{"formula": "Ag2 B1 Ga1 S4", "sg": "I-4, #82", "xc": "HSE06 hybrid DFT", "calculated minimum direct band gap [eV]": 2.95, "calculated SOC-corrected band gap [eV]": 2.80}
{"formula": "Ga1 Lu1 O3", "sg": "P63cm, #185", "xc": "HSE06 hybrid DFT", "calculated minimum direct band gap [eV]": 4.64, "calculated SOC-corrected band gap [eV]": 4.60}
{"formula": "O6 Sr2 Ta1 Y1", "sg": "I4/m, #87", "xc": "HSE06 hybrid DFT", "calculated minimum direct band gap [eV]": 5.51, "experiment": "O6 Sr2 Ta1 Y1 (P21/c): band gap = 4.7 eV (powder, diffuse reflectance)"}
{"formula": "In1 N4 P1 Zn2", "sg": "Pmn21, #31", "xc": "HSE06 hybrid DFT", "calculated minimum direct band gap [eV]": 2.83, "calculated SOC-corrected band gap [eV]": 2.82}